Computed values

formula; space group; method; result; experiment
B2 AuEr; -; AM05; volume 21.6 Å³/atom; volume = 22.08 Å³/atom (diffraction)
NbFeSb; F-43m; OFR2; formation energy -0.37 eV/atom; -